[DFT-PBEsol] BaCaZr2O6 in P4/mmm: B_0 = 163 GPa
[DFT-PBEsol] L10 MnGa in P4/mmm: magnetization M = 1.20 μB per atom
[PBE+D4] Li2HOI in Pnma: theoretical direct gap E_g,dir = 4.513 eV
[HSE06@PBE] CdGe2I6 in P-3m1, +0.75% [11-20]/[1-100] shear strain: theoretical direct gap E_g,dir = 2.748 eV
[LAK] B2 MgAg in Pm-3m: V/N = 19.1 Å³ per atom; vs expt.: volume = 16.85 Å³/atom (diffraction)
[rev-vdW-DF2] ordered W0.75Mo0.25Te2 in Pmm2: V/N = 25.4 Å³ per atom
[DFT-PBE] eta-AuSn4 in Ccce, -1.5% (001) biaxial strain (remark: doubtful): strain energy E_s = 2.533 meV/atom
[PBE+D3(BJ)] Cs2HgF4 in I4/mmm, -1.5% (001) biaxial strain: strain energy E_s = 2.216 meV/atom, average of the two in-plane principal stresses (tension taken as positive) = -1.102 GPa
[GFN1-xTB (tight binding)] GeSi6 in R3m, -1% (0001) biaxial strain: hole eff. mass (directional harmonic avg.) = 0.301 m_0, strain energy E_s = 2.498 meV/atom, average of the two in-plane principal stresses (tension taken as positive) = -1.812 GPa
[DFT-PBEsol] Zn2HfSnO6 in R3, uniaxially strained by +1% along [11-20], zero transverse strain: nearest-neighbor distance averaged over all atoms = 2.004 Å, shortest Zn–neighbor distance in the first coordination shell = 1.981 Å, maximum distance from Zn to its first-shell neighbors = 2.006 Å
[DFT-PBEsol] ordered Sc0.5In0.5N in Pna21: theoretical direct gap E_g,dir = 2.177 eV
[DFT-PBEsol] TiCo2Ni in P4/mmm, lattice fixed to that of FeCo2Ni: magnetization M = 0.35 μB per atom
[DFT-PBEsol] CoNiCuIn in F-43m: ρ = 9.587 g/cm³, nearest-neighbor distance averaged over all atoms = 2.553 Å, a = 5.897 Å, mean bond length between the In site and its 8 nearest neighbours = 2.553 Å
[GFN1-xTB (tight binding)] ordered Ge0.8Si0.2 in Imma, -1.5% (010) biaxial strain: strain energy E_s = 4.558 meV/atom, average of the two in-plane principal stresses (tension taken as positive) = -2.003 GPa
[PET-MAD-S 1.6 (machine-learned potential)] BaI2 in Fm-3m: B_0 = 21 GPa
[r2SCAN+D3(BJ)] ordered In0.125Ga0.875Se in P3m1: a = 3.785 Å, c = 32.36 Å, ρ = 5.107 g/cm³, nearest-neighbor distance averaged over all atoms = 2.469 Å, shortest In–neighbor distance in the first coordination shell = 2.593 Å, maximum distance from In to its first-shell neighbors = 2.607 Å
[PBE+D3] SbInSe2Te, sheet, +2% biaxial strain in its plane: CBM depth below vacuum = 5.13 eV
[DFT (r2SCAN)] Cr2CoGa in Fm-3m, at 6 GPa: DOS within ~0.2 eV of E_F = 1.101 states/eV per atom, avg. Fermi velocity v_F = 2.311 10⁵ m/s, spin polarization near E_F = 59.56 %, maximum spin magnetic moment on a single atom = 2.713 Bohr magnetons
[DFT-PBEsol] CoCu in P-6m2: magnetization M = 0.80 μB per atom
[PW91] RhAuSn2 in P-3m1: theoretical VBM–CBM gap = 0.00 eV
[DFT-PBEsol] Pb3Si5 in Amm2: ρ = 5.979 g/cm³, nearest-neighbor distance averaged over all atoms = 2.481 Å
[DFT-PBEsol] Y2Zr2O5Se2 in I4/mmm, at 4 GPa: average electron effective mass = 0.62 m_0
[PBE+D3(BJ)] ScB7N8 in Cm, +3% uniaxial strain along [010], other dimensions held: strain energy E_s = 18.03 meV/atom, longitudinal stress in uniaxial tension (+) or compression (−) = 20.10 GPa
[DFT-PBEsol] AlPO4 in P-421m: V/N = 8.1 Å³ per atom; vs expt.: AlPO4 (P3121): volume = 12.86 Å³/atom (diffraction)
[PET-OMat-S+D3(BJ) (machine-learned potential)] ordered GaSe0.25S0.75 in P3m1: V/N = 22.2 Å³ per atom
[PET-OMat-S+D3(BJ) (machine-learned potential)] WSSe in P-3m1, +3% biaxial strain in the (0001) plane: strain energy E_s = 25.24 meV/atom, average of the two in-plane principal stresses (tension taken as positive) = 6.888 GPa
[rigid-ion Morse (force field)] NiZnTi2O6 in R3, -2% [1-100] uniaxial strain: strain energy E_s = 3.543 meV/atom, longitudinal stress in uniaxial tension (+) or compression (−) = -5.527 GPa
[r2SCAN+rVV10] ordered Zr0.5Ti0.5Si0.5Ge0.5 in Pm: DOS within ~0.2 eV of E_F = 0.243 states/eV per atom
[r2SCANh] Cd2Zn3S3Se2 in R3m, +3% uniaxial strain along [0001], other dimensions held: theoretical direct gap E_g,dir = 2.124 eV
[SevenNet-l3i5 (machine-learned potential)] HfZr3Ti2N6 in P-3m1, +1% [11-20] uniaxial strain: V/N = 11.3 Å³ per atom
[DFT-PBE] Ga2Al3N2As3 in Cm: ρ = 4.478 g/cm³, nearest-neighbor distance averaged over all atoms = 2.121 Å, a = 19.27 Å, cell length b = 3.652 Å, c = 5.172 Å, cell angle beta (conventional cell) = 105.4 degrees
[DFT-PBEsol] CsAsF6 in R-3: static dielectric constant κ = 5.1